According to r²SCAN, MnGe2 (I4/mcm) (remark: doubtful) has a ΔHf of 0.1 eV/atom.
At the BEEF-vdW level, ordered Sn0.5Ge0.25Si0.25 (R3m) (remark: doubtful: it includes the strain energy of another functional's geometry) shows a ΔHf of 0.1 eV/atom.
At the rev-vdW-DF2 level, beta-OPb ((100) plane strained biaxially by +3.6%, remaining dimensions unchanged) (remark: doubtful) shows an orientationally averaged effective hole mass (harmonic average) of 2.420 mₑ.
At the r²SCAN+rVV10 level, SnMo2S2Se4 (P3m1) shows a ΔHf of -0.5 eV/atom.
According to PET-OMat-S (machine-learned potential), Cd3SbCl3 (Pm) has a frequency of the lowest Γ-point optical mode (negative values denote imaginary frequencies) of 24.86 cm-1.
According to LDA, AuBiCuSn2 (P3m1) has an atomic volume of 22 Å^3/atom.
At the GGA-PBEsol level, Ag10SSeTe4 (C2) (at a pressure of 4.5 GPa) shows a theoretical Eg of 0.0 eV.
At the MACE-MPA-0 (machine-learned potential) level, Ru3Ta2V (P6_3/mmc) shows an atomic volume of 15 Å^3/atom.
According to r²SCAN+D3(BJ), ReS8W3 (P-6m2) ((0001) biaxial strain, ε = +1.5%) has an average DOS within approximately ±0.4 eV of the Fermi level of 0.284 states/eV per atom, an energy difference ΔE with respect to the unstrained lattice of 5.403 meV per atom and a mean in-plane stress σ∥ (positive = tensile) of 3.394 GPa.
At the GGA-PBEsol level, CdGeLi2Se2Te2 (Fmm2) shows an electron effective mass m* of 0.24 mₑ.
According to r²SCAN, Ir2CoPtSi2 (P3m1) has a mass density of 14.41 g cm⁻³, a mean NN distance of 2.427 Å, a lattice parameter along the a axis of 4.025 Å, a cell parameter along the c axis of 11.41 Å and an average first-shell bond length around the Pt site of 2.780 Å.
As measured, Al (Fm-3m) has a volume of 16.60 Å³/atom (diffraction). According to r²SCAN, Al (Fm-3m) has an atomic volume of 16 Å^3/atom.
At the GGA-PBEsol level, CoNbV4 (F-43m) shows an atomic volume of 14 Å^3/atom.
At the HSE level, Ag2S2Sr (C2/c) (remark: doubtful) shows an orientationally averaged effective hole mass (harmonic average) of 0.729 mₑ.
According to r²SCAN+D3(BJ), VPtS3Se (P3m1) (spins alternating (10-10) planes) has an atomic volume of 19 Å^3/atom.
According to BEEF-vdW, Sr2Y2O4IBr (P4mm) has a theoretical minimum direct energy gap of 2.817 eV.
At the BLYP level, LuOSn (P4/nmm) shows an average DOS within approximately ±0.2 eV of the Fermi level of 0.234 states/eV per atom.
Experiment gives O4Ru (C2/c) a density of 3.29 g/cm³ (monoclinic, relative density). According to r²SCAN+D3(BJ), O4Ru (C2/c) has a lattice parameter along the a axis of 9.142 Å, a b-axis lattice constant of 4.307 Å, a cell parameter along the c axis of 8.270 Å, a mass density of 3.768 g cm⁻³, a mean NN distance of 1.688 Å and a cell angle beta (conventional cell) of 116.7 deg.
At the GGA-PBEsol level, Al5Cu4Ir (C2/m) shows an average DOS within approximately ±0.2 eV of the Fermi level of 0.273 states/eV per atom, a shear modulus (VRH average) of 75.51 GPa, a Hill-averaged Young's modulus of 191.9 GPa, a Poisson's ratio νH in the Hill approximation of 0.271, a longitudinal sound velocity vl (polycrystalline) of 5.887 km s⁻¹ and a transverse elastic wave velocity in the polycrystal of 3.301 km s⁻¹.
At the SCAN level, Mg2CuAlSe4 (I-42m) shows an electron effective mass m* of 0.18 mₑ.
According to PET-OMat-S (machine-learned potential), Ni3Se4V (P-42m) ((001) biaxial strain, ε = +1%) has an atomic volume of 20 Å^3/atom.
At the r²SCAN level, Al4CuIr3 (I4/mmm) (ordered I4/mmm structure with 50% unlike-atom pairs) shows a ΔHf of -0.8 eV/atom.
At the MS1 level, Co8PtRh (P4/m) ((001) biaxial strain, ε = +3%) shows a net magnetic moment μ of 1.6 Bohr magnetons per atom.
According to rev-vdW-DF2, BrIN2Ti2 (Pmm2) has a bulk modulus K of 45 GPa.
According to GGA-PBEsol, As2Mg6Mn (P3) has a mass density of 3.237 g cm⁻³, a mean NN distance of 2.731 Å, a lattice parameter along the a axis of 7.064 Å and a cell parameter along the c axis of 8.323 Å.
According to PET-OMat-S+D3(BJ) (machine-learned potential), ordered CdAs0.75P1.25 (P1) has a ΔHf of 0.0 eV/atom.
According to MACE-MPA-0 (machine-learned potential), AlAs2In3Sb2 (P-4m2) has an atomic volume of 31 Å^3/atom.
According to LDA, phi-AgIn2 (I4/mcm) (remark: doubtful: it includes the strain energy of another functional's geometry) has a ΔHf of -0.1 eV/atom.
At the mBEEF level, Zr5Mn4Ru (P4/mmm) (on the lattice of Nb5Mn4Ru) (remark: doubtful) shows a net magnetic moment μ of 0.1 Bohr magnetons per atom.
According to r²SCAN, MnCoIn (I4mm) has a ΔHf of -0.1 eV/atom.
At the MACE-MPA-0 (machine-learned potential) level, As2Ba2OZn2 (I4/mmm) shows a ΔHf of -1.0 eV/atom.
At the LDA level, AuPt (R-3m) shows an average DOS within approximately ±0.2 eV of the Fermi level of 0.575 states/eV per atom and an average electron speed at the Fermi level of 6.578 10⁵ m/s.